MgSnO2 (space group Imma), under uniaxial strain of +1% in the [010] direction by SevenNet-l3i5+D3(BJ) (machine-learned potential) => energy relative to the unstrained structure 0.912 meV/atom, stress along the uniaxial loading direction (positive for tension) 1.761 GPa
CoNi2Ge6 (space group P-3m1) by TPSS => DOS within ~0.2 eV of E_F 0.371 states/eV per atom
Pt3NiSi4 (space group Pm), +2% biaxial strain in the (001) plane by DFT-PBE => calculated E_gap 0.00 eV
HfSi4C5 (space group P3m1) by GW (G0W0 from PBE) => calculated smallest valence-to-conduction band gap at the same k-point 1.775 eV
K2PtBr4 (space group P4/mmm), biaxially strained by +2.4% in the (001) plane, cell otherwise fixed by DFT-PBE => CBM effective mass 0.82 m0
Ba2SrTi3O9 (space group P4mm), -2.4% biaxial strain in the (001) plane by revPBE => volume per atom 13.6 Å³/atom
ordered Al0.5In0.5N (space group Pm), ordering with Pm symmetry, 44% of pairs unlike by PBE0@PBE => calculated smallest valence-to-conduction band gap at the same k-point 3.675 eV [measured: Al0.5In0.5N (alloy, wurtzite, P63mc): optical gap = 2.56 eV (film, sputtered on sapphire, degenerate n-type 10^20-10^21 cm-3, Burstein-Moss shifted)]
Au2In3Sb (space group R3m) by PET-OMAD-S (machine-learned potential) => shear modulus (VRH average) 7.06 GPa, aggregate Young's modulus Y (VRH) 20.49 GPa, elastic stiffness coefficient c11 81.89 GPa, elastic stiffness coefficient c12 68.62 GPa, elastic stiffness coefficient c13 64.57 GPa, elastic stiffness coefficient c33 79.71 GPa
bcc Bi by PBE+D4 => DOS within ~0.4 eV of E_F 0.630 states/eV per atom
cubic Li3Sb, (111) biaxial strain, ε = +1.2% by DFT-PBEsol => CBM effective mass 0.36 m0
Lu (space group P63/mmc), at 2 GPa by SevenNet-0 (machine-learned potential) => volume per atom 28.4 Å³/atom [measured: Lu (P63/mmc) at ambient pressure: volume = 29.50 Å³/atom (diffraction)]
BaCaZr2O6 (space group P4/mmm) by RPBE => calculated E_gap 3.34 eV
ZrCrN2 (space group P4/mmm) by DFT-PBEsol => volume per atom 10.5 Å³/atom
GeSc2Te4, sheet by DFT-PBEsol (remark: doubtful) => work function φ 4.98 eV
Sn2CGe (space group P63mc), +2% biaxial strain in the (0001) plane by DFT-PBEsol => volume per atom 22.5 Å³/atom
LiGaC (space group P63/mmc) by MS2 => volume per atom 12.5 Å³/atom
β-FeB (space group Pnma), ferromagnetic order by PW91 => DOS within ~0.2 eV of E_F 0.790 states/eV per atom, spin polarisation of the electronic states near the Fermi level -72.51 %, largest local spin magnetic moment μ_spin 1.236 μB [measured: FeB (Pnma): ordered moment = 1.1 μB (for Fe, 4 K, magnetisation)]
Sc2Sn2S5, 2D sheet, in the Sc2Ge2S5 lattice by DFT (LDA) => work function φ 6.08 eV
ordered Sr0.5Ca0.5RuO3 (space group I-42m), biaxially strained by +1% in the (001) plane, cell otherwise fixed by DFT-PBE => magnetic moment per atom 0.39 μB per atom
PtNi3Si4 (space group Pm), under +2.25% shear between [100] and [010] by rVV10 => DOS within ~0.2 eV of E_F 0.325 states/eV per atom, energy relative to the unstrained structure 1.998 meV/atom, stress in shear 2.141 GPa
SnSSe (space group C2/m) by optB86b-vdW => calculated smallest valence-to-conduction band gap at the same k-point 0.976 eV
ordered Hf0.5Ti0.5O2 (space group Pmn21), (010) biaxial strain, ε = -3.6% by MACE-MPA-0 (machine-learned potential) => volume per atom 18.4 Å³/atom
SnPtS2Se2, sheet, +2% uniaxial strain in its plane, at right angles to a shortest lattice vector by DFT-r2SCAN (remark: doubtful) => electron affinity (EA) 4.62 eV
NiFe (space group Imma) by EAM (force field) => relative energy vs. R-3m ordering -78.16 meV/atom